DFT results

DFT (PBE) gives CsLi4F5 (cesium lithium fluoride) (C2/m) a net spin moment of 0.00 μ_B/atom.
DFT (PBE) predicts that KZn4P3 (potassium zinc phosphide) (R-3m) has a calculated E_g^dir of 0.50 eV.
DFT (PBE) gives BiCrO6Te (P-31c) a volume per atom of 13.2 Å³ per atom.
hybrid DFT (HSE06) predicts that K2NaVO4 (potassium sodium vanadium oxide) (P21/m) has a calculated E_g^dir of 5.66 eV.
hybrid DFT (HSE06) gives SbSe3Tl3 (R3m) a calculated E_g^dir of 0.97 eV.
r2SCAN+rVV10 gives C4O3PRb (P1) a volume per atom of 13.7 Å³ per atom.
DFT (r2SCAN) predicts that Ba2CrPaO6 (barium chromium protactinium oxide) (Fm-3m) has a density of 7.43 g cm⁻³ and an E_coh per atom of 6.40 eV/atom.
DFT (r2SCAN) gives InAlTe3 (indium aluminum telluride) (Cm) a ΔH_f of -0.49 eV/atom.
hybrid DFT (HSE06) predicts that ZnS (Pmn21) has a calculated E_g^dir of 3.46 eV. As measured, ZnS (zincblende, F-43m) has a band gap of 3.8 eV (direct).
DFT (PBE) gives D019 Fe3Ga a net spin moment of 1.66 μ_B/atom.
DFT (r2SCAN) predicts that CNTaW (Pmm2) has a volume per atom of 10.6 Å³ per atom.
DFT (r2SCAN) predicts that La4CuO7 (C2/m) has a net spin moment of 0.00 μ_B/atom.
DFT (r2SCAN) gives marcasite-type copper diselenide a volume per atom of 19.6 Å³ per atom. As measured, it has a volume of 19.43 Å³/atom (diffraction).
DFT (r2SCAN) gives NdAg5As2 (neodymium silver arsenide) (P4/nmm) a ΔH_f of -0.44 eV/atom.
DFT (r2SCAN) gives CaMnSb2 (calcium manganese antimonide) (Pnma) a net spin moment of 0.00 μ_B/atom.
DFT (r2SCAN) predicts that the Lu-Au-Al compound LuAuAl (P-6m2) has a net spin moment of 0.00 μ_B/atom.
r2SCAN+rVV10 gives Cs2YbCl4 (cesium ytterbium chloride) (I4/mmm) a density of 3.97 g cm⁻³, a formation energy with respect to competing phases of 6 meV per atom and an E_coh per atom of 3.82 eV/atom.
DFT (PBE) gives B2C2Y (P4/mbm) a net spin moment of 0.00 μ_B/atom.
r2SCAN+rVV10 predicts that MnCr2O4 (Fd-3m) has a ΔH_f of -2.39 eV/atom.
DFT (r2SCAN) gives sodium hexafluorophosphate (P42/mcm) a net spin moment of 0.00 μ_B/atom.
r2SCAN+rVV10 predicts that alpha-PbO2-type tin dioxide (Pbcn) has a volume per atom of 11.8 Å³ per atom. As measured, SnO2 (P42/mnm) has a volume of 11.91 Å³/atom (diffraction).
DFT (r2SCAN) predicts that MnCo2Pt (I4/mmm) has a ΔH_f of -0.15 eV/atom.
DFT (r2SCAN) predicts that Li3CrO4Cl (P4/nmm) has a density of 2.66 g cm⁻³, a formation energy with respect to competing phases of 15 meV per atom and an E_coh per atom of 4.43 eV/atom.
r2SCAN+D4 predicts that Cl8H2NSb (C2) has a ΔH_f of -0.55 eV/atom.
DFT (r2SCAN) gives ThIr2BeSi (thorium iridium beryllium silicide) (P4/nmm) a calculated E_g of 0.00 eV.
r2SCAN+rVV10, harmonic gives strontium triarsenide (C2/m) a lowest zone-center optical phonon frequency from r2SCAN (imaginary modes shown as negative) of 50 cm^-1, a r2SCAN maximum zone-center phonon frequency without the nonanalytic correction of 251 cm^-1, a DFT (r2SCAN) frequency of the lowest-lying period-doubling lattice mode (imaginary taken as negative) of 40 cm^-1, a frequency of the leading phonon instability in r²SCAN (negative, 0 if no mode is unstable) of 0 cm^-1, a maximum phonon frequency (r2SCAN) of 251 cm^-1 and an avg. phonon freq. (DFT, r2SCAN) of 143 cm^-1.
DFT (r2SCAN) gives Na4CuNiS4 (I222) a ΔH_f of -0.92 eV/atom.
vdW-DF3-opt2 predicts that PdSSe (P21) has a ΔH_f of -0.28 eV/atom.
DFT (r2SCAN) predicts that SrEuS2 (strontium europium sulfide) (R-3m) has a calculated E_g of 0.00 eV.
r2SCAN+rVV10 gives Al2Ge6O21Pb6 (P321) a net spin moment of 0.00 μ_B/atom.
r2SCAN+U predicts that MnFeF5 (manganese iron fluoride) (C2221) has a calculated E_g^dir of 2.07 eV.
DFT (r2SCAN) gives Mn5O12Sb2 (R-3) a volume per atom of 10.9 Å³ per atom.